First-principles data

HSE06 gives LaYSbBi (R3m) a mean atomic volume of 33.0 Å³ per atom.
rev-vdW-DF2 predicts that PSb2Te4 (R-3m) has a mean atomic volume of 29.6 Å³ per atom.
rev-vdW-DF2 gives PbSnSe2 (Amm2) (-1% uniaxial strain along [010]) a mean atomic volume of 27.6 Å³ per atom.
mBEEF gives anti-CdI2-type Ti2O a mean atomic volume of 12.2 Å³ per atom.
PBEsol predicts that Ti2Fe2Ir2SnAl (P-4m2) (-3% uniaxial strain along [110]) has a mean atomic volume of 13.7 Å³ per atom.
MACE-MPA-0 (machine-learned potential) predicts that Ti2MoRh (P4/mmm) (P4/mmm order with 33% unlike pairs) has a mean atomic volume of 15.3 Å³ per atom.
rev-vdW-DF2 predicts that ZrHfSnTe6 (P3m1) has a mean atomic volume of 30.9 Å³ per atom.
PBEsol predicts that Ti9Cd3CN2 (P-3m1) has a mean atomic volume of 14.3 Å³ per atom.
PBEsol gives Cd3Sn2S2Te3 (R3m) a mean atomic volume of 25.5 Å³ per atom.
HSE03 predicts that HfMn2Hg3 (P4/mmm) has a mean atomic volume of 19.8 Å³ per atom.
PET-OMAD-S+D3(BJ) (machine-learned potential) gives C4MnNO5 (C2/c) a mean atomic volume of 15.1 Å³ per atom.
LDA gives antiperovskite Ba3SnO (Pm-3m) a mean atomic volume of 30.7 Å³ per atom. Experiment gives Ba3SnO (Pm-3m) a volume of 32.34 Å³/atom (diffraction).